DD-RSH-CAM run on Sn2TiO4 [P42/mbc], +3% uniaxial strain along [110], other dimensions held finished: computed electronic band gap = 2.49 eV; vs expt.: unstrained Sn2TiO4 (P42/mbc): band gap 1.5 eV (powder, surface photovoltage spectroscopy)
r2SCAN+SOC run on monoclinic Lu₃Ru₂Zn₄ [C2/m] finished: computed electronic band gap = 0.00 eV
N12 run on monoclinic ZrVMo₂N₄ [P2/m], P2/m order with 22% unlike pairs finished: computed electronic band gap = 0.00 eV
r2SCAN+rVV10 run on monoclinic Ru₅Rh [C2/m], +1.2% biaxial strain in the (001) plane finished: computed electronic band gap = 0.00 eV
optB88-vdW run on tetragonal Pd₈TeS [P4̄], +4.5% shear strain between [110] and [001] finished: computed electronic band gap = 0.00 eV
HSE12 run on monoclinic NiAgSn₂ [P2₁/m], -4.5% uniaxial strain along [010] finished: computed electronic band gap = 0.00 eV
r2SCAN run on cubic Bi₂Ge₂O₇ [Fd3̄m], +1.2% uniaxial strain along [001] finished: computed electronic band gap = 2.81 eV
HSE06 run on Pd7Pb [Fm-3m], at 8 GPa finished: computed electronic band gap = 0.00 eV
HSE06 run on tetragonal AgZnNbO₄ [I4̄], +0.75% biaxial strain in the (001) plane finished: computed electronic band gap = 3.72 eV
evGW0@r2SCAN run on rock-salt yttrium mononitride finished: computed electronic band gap = 0.89 eV; vs expt.: band gap 1.5 eV
HSE06 run on tetragonal Co₄Ga [I4/m], spins alternating (001) planes finished: computed electronic band gap = 0.00 eV
PBEsol run on orthorhombic VB₄ [Immm], on the lattice of NbB4 finished: computed electronic band gap = 0.00 eV
rev-vdW-DF2 run on rhombohedral Hf₂VS₆ [R3̄], at 3 GPa finished: computed electronic band gap = 0.00 eV
PBEsol run on monoclinic Cd₄S₃Se [Pm], +1.5% shear strain between [100] and [001] finished: computed electronic band gap = 0.84 eV
LDA run on YOBr [R-3m], on the lattice of YOCl finished: computed electronic band gap = 3.47 eV
M11 run on triclinic ScAgSn₂Se₄ [P1] finished: computed electronic band gap = 5.05 eV